Calculated properties

formula, space group, functional, remark, formation energy [eV/atom], observed
YGaAl2N4 (yttrium gallium aluminum nitride), Pmm2, GGA-PBEsol, -, -1.13, -
ZrPt2S2Se4, Cm, LDA, doubtful: it includes the strain energy of another functional's geometry, -0.75, -
Rh3Ni intermetallic, P-6m2, r²SCAN, not the ground state; doubtful, 0.09, -
SrAuBi intermetallic, I41md, HSE, -, -0.73, -
Y2CoPdC (yttrium cobalt palladium carbide), P4/mmm, rSCAN, -, -0.60, -
Ca2PdSi (calcium palladium silicide), Amm2, GGA-PBEsol, -, -0.62, -
Ca2PdAuP2 (calcium palladium gold phosphide), P-6m2, SCAN, -, -1.12, -
CaLaCu intermetallic, Cmcm, r²SCAN+rVV10, -, -0.07, -
Cu3Pt intermetallic, Pmm2, revTPSS, doubtful: it includes the strain energy of another functional's geometry, -0.08, "Cu3Pt (Pm-3m): formation enthalpy = -43.19 kJ/mol (powder, direct synthesis calorimetry)"
fluorite-type nickel disilicide, -, LDA, doubtful: it includes the strain energy of another functional's geometry, -0.46, "formation enthalpy = -87.7 kJ/mol, or -0.303 eV/atom (thermochemical value of Oelsen and Samson-Himmelstjerna)"
Ti2Rh intermetallic, Fd-3m, LDA, -, -0.08, -
Hf2ZrRh intermetallic, P4/mmm, r²SCAN, -, -0.46, -
HfNb3N4 (hafnium niobium nitride), I4/mmm, BEEF-vdW, -, -1.10, -
Ba2SiF8, C2/m, PBEsol+D3, -, -3.74, -
CaPd2Zn2 intermetallic, I4/mmm, vdW-DF2, -, -0.65, -
Ag4SnIn, P4/mmm, r²SCAN, -, 0.02, -
HgZn4SSe4, R3m, optB88-vdW, -, -0.64, -
Nb3TeSe8, C2/m, LDA, doubtful: it includes the strain energy of another functional's geometry, -0.56, -
ZrRuSi (zirconium ruthenium silicide), Pnma, r²SCAN, -, -0.99, -
ZrScAg8 intermetallic, P4/m, rVV10, -, -0.13, -
WTiSe3Te, P3m1, HSE, doubtful: it includes the strain energy of another functional's geometry, -0.69, -
Li2TaNbO6 (lithium tantalum niobium oxide), Amm2, r²SCAN, -, -2.69, -
HfNbSe3Te, P3m1, rVV10, -, -0.85, -
Au3NbSe2STe, Cm, MS1, -, -0.36, -
Mg4RhCu, I422, GGA-PBEsol, -, -0.26, -
Sn2Sb2Te5, Cm, PET-OMat-S (machine-learned potential), -, -0.18, -
Sr4SeTe3, Cmmm, LDA+SOC, -, -1.85, -
NbCu4 intermetallic, I4/m, GGA-PBEsol, -, 0.11, -
TiMo intermetallic, Fd-3m, HSE, -, 0.00, -
YCrF6 (yttrium chromium fluoride), R-3, TM, doubtful: it includes the strain energy of another functional's geometry, -3.45, -
InGa3AlSb5 (indium gallium aluminum antimonide), R3m, GGA-PBEsol, -, -0.09, -
Ba2Al3Sn intermetallic, Pmm2, PET-OMat-S (machine-learned potential), -, -0.35, -